DFT results

Compound & Space group & System & Method & Remark & Result & expt. \\
\hline
Mo1 S8 V1 W2 & No. 156 & - & PBE+D3(BJ) & - & density 6.226 g/cm³; mean distance to the nearest neighbour 2.390 Å; lattice constant a 3.150 Å; lattice constant c 23.93 Å; mean distance from the V site to its 6 nearest neighbours 2.348 Å & - \\
TaNbS8 & P422 & - & MACE-MPA-0 (machine-learned potential) & without LO-TO splitting & highest zone-center phonon 276 cm⁻¹ & - \\
Cd2 Mg1 O6 Zn3 & No. 21 & +0.5% biaxial strain parallel to (010) & PBE & - & lattice constant a 4.824 Å; lattice constant b 14.23 Å; lattice constant c 4.819 Å; density 5.433 g/cm³; mean distance to the nearest neighbour 2.042 Å; shortest distance from Zn to its first shell of neighbours 2.016 Å & - \\
K1 O6 Ti2 Y1 & No. 123 & - & PBEsol & - & lattice constant a 3.854 Å; lattice constant c 7.694 Å; density 4.645 g/cm³; mean distance to the nearest neighbour 2.073 Å & - \\
Ti1 W1 & No. 166 & - & PBEsol & - & volume 16.1 Å³ per atom & - \\
Pb2AlTaO6 & P4/mmm & - & SevenNet-l3i5 (machine-learned potential) & - & shear modulus (Hill average) 95.13 GPa; Young's modulus (Hill average) 240.7 GPa; elastic constant C11 313.1 GPa; elastic constant C12 104.1 GPa; elastic constant C13 112.3 GPa; elastic constant C33 259.7 GPa & - \\
Cu & Fm-3m & - & PBEsol & - & volume 11.3 Å³ per atom & volume 11.83 Å³/atom (diffraction) \\
hcp Ag & No. 194 & +3% biaxial strain parallel to (0001) & PBEsol & - & calculated band gap 0.00 eV & unstrained Ag (Fm-3m): band gap 0 eV (a metal, no gap) \\